Calculated properties

Compound, Symmetry, Case, Functional, Result, expt.
wurtzite boron phosphide, P6₃mc, -3.6% [0001] uniaxial strain, SOGGA11, frequency of the lowest Γ-point optical mode (negative values denote imaginary frequencies) 186.9 cm-1; average high-frequency dielectric constant 9.474; zero-frequency electronic refractive index (directional average) 3.078; birefringence Δn (ne − no) 0.013, "unstrained BP (F-43m): refractive index 2.98 (single crystal, Brewster angle at 778 nm); unstrained BP (zincblende, F-43m): electronic permittivity 8.6"
Ga₂LuGe₂, I4/mmm, at the lattice parameters of LaGa₂Ge₂, r2SCAN meta-GGA, ρλ along the c-axis 25.86 10⁻¹⁶ Ω m², -
SnCo₂Y, I4/mmm, at the lattice parameters of YRh₂Sn, r2SCAN meta-GGA, DOS within ~0.2 eV of EF 1.040 states/eV per atom; average Fermi velocity 2.525 10⁵ m/s; spin polarization ratio near the Fermi energy -60.65 %; maximum spin magnetic moment on a single atom 1.555 μB, -
LaCuPt2Zn2, Cccm, -, SevenNet-0 (machine-learned potential), polycrystalline shear modulus in the Voigt-Reuss-Hill approximation 32.01 GPa; E_Hill 88.73 GPa; highest Γ-point phonon frequency of the simulation cell 239.8 cm-1; Poisson's ratio (Hill) 0.386; longitudinal sound speed in the polycrystalline material 3.923 km/s; polycrystalline transverse sound velocity 1.690 km/s, -